Computed values

YPb2TaO6 (P4/mmm), on the lattice of ScPb2TaO6
functional: GGA-PBE
calculated lowest direct band-gap energy E_dir: 1.340 eV

AgHgAsS3 (Cc), biaxially strained by -3% in the (001) plane
functional: GGA-PBEsol
volume per atom: 21.0 Å³ per atom
observed: unstrained AgHgAsS3 (Cc): volume = 21.86 Å³/atom (diffraction)

ScGaN2 (P4/mmm)
functional: SevenNet-l3i5 (machine-learned potential)
volume per atom: 10.8 Å³ per atom

cubic perovskite CaRuO3
functional: r2SCAN meta-GGA
electronic density of states at the Fermi level N(EF): 0.217 states/eV per atom
spin polarization ratio near the Fermi energy: -68.56 %
maximum spin magnetic moment on a single atom: 1.146 μB